DFT results

In4Se7Sn [P-3m1] | rVV10 (remark: without LO-TO splitting) | highest zone-center phonon frequency 182 cm⁻¹
Na2RbSe4Ta [I-42m], at p = 2 GPa | HSE | theoretical smallest direct gap 2.867 eV
LaMo2N6Y [Amm2] | GGA-PBEsol | volume 14.0 Å³ per atom
K2SnTe4Zn2 [C2/m] | r2SCAN+SOC | formation energy -0.73 eV per atom
Cu2Ru [I4/mmm] | r²SCAN | resistivity from phonons at 300 K (in the basal plane) 15.28 μΩ cm | resistivity from phonons at 300 K (along c) 43.26 μΩ cm | electron-phonon coupling constant λ 1.065 | electrons' mean free path at 300 K 5.154 nm
PdSi3Sr [I4mm] | HSE (remark: without LO-TO splitting) | highest zone-center phonon frequency 366 cm⁻¹
Ga2O3 [Pbcn], -2% uniaxial strain along [001] | GGA-PBEsol (remark: without LO-TO splitting) | highest zone-center phonon frequency 733 cm⁻¹ [observed: unstrained Ga2O3 (monoclinic beta, C2/m): highest zone-centre phonon = 766.7 cm⁻¹ (single crystal, 300 K, Raman scattering)]
CdTaTi2 [Fm-3m] | GGA-PBEsol | formation energy 0.10 eV per atom
K2Mg2SnTe4 [C2/m] | GGA-PBEsol (remark: without LO-TO splitting) | highest zone-center phonon frequency 291 cm⁻¹
ordered CdS0.4Te0.6 [R3m] | PET-OMat-S (machine-learned potential) (remark: without LO-TO splitting) | highest zone-center phonon frequency 264 cm⁻¹
CuIr2Y2 [Immm], -4.5% strain applied along the [010] axis | r2SCAN+SOC | density of states within about 0.2 eV of the Fermi level 0.686 states/eV per atom | energy relative to the unstrained cell 16.78 meV/atom | uniaxial stress, positive in tension -6.149 GPa
ordered AuMg0.5Zn0.5 [P4/mmm], keeping the Au2AgZn lattice | GGA-PBEsol (remark: without LO-TO splitting) | highest zone-center phonon frequency 246 cm⁻¹
ClI2Li3 [Imm2], (001) plane strained biaxially by -1.5% | r²SCAN | lattice constant a 4.275 Å | lattice constant b 12.87 Å | lattice constant c 6.122 Å | density 3.057 g/cm³ | mean distance to the nearest neighbour 2.508 Å | shortest distance from Li to its first shell of neighbours 2.370 Å
ORb6Te2 [Fm-3m] | DFT-LDA | formation energy -1.11 eV per atom
AuInNiSn [P3m1] | GGA-PBEsol | resistivity at 300 K 8.3 μΩ cm
NaPZn [P-6m2] | GGA-PBEsol | mean electron effective mass 0.40 electron masses
HSY [P-6m2], (11-20) plane strained biaxially by +0.8% | AM05 | energy relative to the unstrained cell 1.241 meV/atom | mean in-plane stress, positive in tension 1.721 GPa
Ba3O9SnTi2 [P-3m1] | GGA-PBEsol | lowest optical phonon at the zone centre (negative if imaginary) 85.40 cm⁻¹ | mean electronic relative permittivity 5.735 | long-wavelength refractive index (mean over directions) 2.395 | birefringence (extraordinary less ordinary index) -0.023
HfSe2 (hafnium diselenide) [R-3m], (0001) plane strained biaxially by -3% | rev-vdW-DF2 | energy relative to the unstrained cell 20.84 meV/atom | mean in-plane stress, positive in tension -4.405 GPa
C4MoV4 [I4/m] | SCAN+rVV10 | formation energy -0.54 eV per atom
ordered Sn0.25Si0.25Ge0.5 [Pmm2], at p = 4.5 GPa | PET-OMat-S (machine-learned potential) | volume 24.1 Å³ per atom
AuCl2Li [I-42d], keeping the LiAgCl2 lattice | HSE | theoretical band gap 2.53 eV
AgAl2Cu5 [P4/mmm] | GGA-PBEsol | resistivity at 300 K 4.8 μΩ cm
LuZr3Al8 [P3m1] | r²SCAN | resistivity at 300 K 31.5 μΩ cm